In experiments on ZnS (P63mc), the band gap is 3.83 eV (8H). CAM-B3LYP gives 8H-zinc sulfide (input structure in space group P63mc) a calculated E_g^dir of 6.053 eV.
DD-RSH-CAM gives Ge2O3H2 (space group R-3) a calculated E_g^dir of 9.193 eV and a median energy of optical excitations of 14.87 eV.
Experimentally, Ar (Fm-3m) at ambient pressure has a band gap of 14.2 eV (exciton series limit in absorption and reflection). rVV10 gives fcc argon (space group Fm-3m) (at 6 GPa) a calculated E_g^dir of 9.083 eV.
TPSS predicts that Bi2SO6 (space group Cmce) has a calculated E_g^dir of 1.331 eV.
HSE06+D3 gives PtZrS4 (space group P2/m) (+0.5% uniaxial deformation along [001]) a calculated E_g^dir of 1.879 eV, a strain energy of 0.118 meV per atom and a uniaxial stress (tension positive) of 0.441 GPa.
HSE predicts that Al2GaScO6 (space group P-3m1) has a calculated E_g^dir of 5.159 eV.
DD-RSH-CAM gives NbBi3O7 (space group C2221) (+2.4% (010) biaxial strain) a calculated E_g^dir of 3.571 eV.
GW (G0W0 from r2SCAN) gives Au2SrBaO8 (space group P1) a calculated E_g^dir of 2.253 eV.
HSE predicts that Ti2Si5C7 (space group R3m) (-2.25% (0001) biaxial strain) has a calculated E_g^dir of 1.767 eV.
GGA-PBEsol predicts that sulvanite Cu3NbTe4 has a calculated E_g^dir of 1.344 eV.
DD-RSH-CAM predicts that C2H6O6 (space group P21/c) (at 1.5 GPa) has a calculated E_g^dir of 8.562 eV.
BEEF-vdW predicts that HgK2Rb2P2 (space group R-3m) has a calculated E_g^dir of 0.889 eV.
LC-ωPBE gives Hf2Sn3S2Se8 (space group P3m1) a calculated E_g^dir of 6.283 eV.
HSE predicts that Tl2WBr6 (space group Fm-3m) (-1% biaxial strain in the (111) plane) (remark: doubtful: the cell isn't fully relaxed) has a calculated E_g^dir of 0.741 eV, a strain energy of -21.75 meV per atom and an average in-plane normal stress (+ tensile, − compressive) of -1.127 GPa.
DSH predicts that C4H8N2O3 (space group P21) (at 1 GPa) has a calculated E_g^dir of 8.715 eV.
vdW-DF3-opt2 predicts that CsGeO6Br (space group P312) (on the lattice of CsGeO6I) has a calculated E_g^dir of 1.077 eV.